Calculated properties

crystal & symmetry & system & method & volume [Å³ per atom] & lab value \\
\hline
Sr2Y2S5 & P21/m & - & r2SCAN meta-GGA & 26 & - \\
barium tungsten fluoride BaWF$_8$ & P4/nmm & - & r2SCAN meta-GGA & 13 & - \\
Co$_2$GeO$_5$ & C2/c & - & r2SCAN+U & 9 & - \\
strontium zinc phosphide Sr$_5$ZnP$_4$ & P1 & NM calculation & r2SCAN meta-GGA & 31 & - \\
scandium niobium nitride Sc$_3$NbN$_4$ & I4/mmm & - & r2SCAN meta-GGA & 11 & - \\
Co2VO5 & C2/c & - & r2SCAN+U & 12 & - \\
SnCu$_2$PS$_4$F & P2$_1$ & - & r2SCAN+rVV10 & 19 & - \\
TiIn$_6$CaNa$_8$S$_{16}$ & P2/m & - & HSE06 hybrid DFT & 21 & - \\
A15 niobium metal & - & NM calculation & r2SCAN meta-GGA & 19 & Nb (Im-3m): volume 18.07 Å³/atom (diffraction) \\
Lu-Os-Pd compound LuOsPd & P6$_3$/mmc & - & r2SCAN meta-GGA & 17 & - \\
BaZnSb2Te5 & Cmcm & - & HSEsol & 38 & - \\
tantalum molybdenum oxide TaMoO$_4$ & P2/c & - & r2SCAN meta-GGA & 11 & - \\
Sn2VO4F & P21/c & - & r2SCAN+rVV10 & 16 & - \\
Fe3Co3Si2 & R3m & - & r2SCAN meta-GGA & 11 & - \\
titanium technetium oxide Ti$_2$TcO$_6$ & Pm & - & r2SCAN meta-GGA & 11 & - \\
aluminum vanadium selenide Al$_2$VSe$_4$ & P$\bar{3}$m1 & - & r2SCAN+rVV10 & 23 & - \\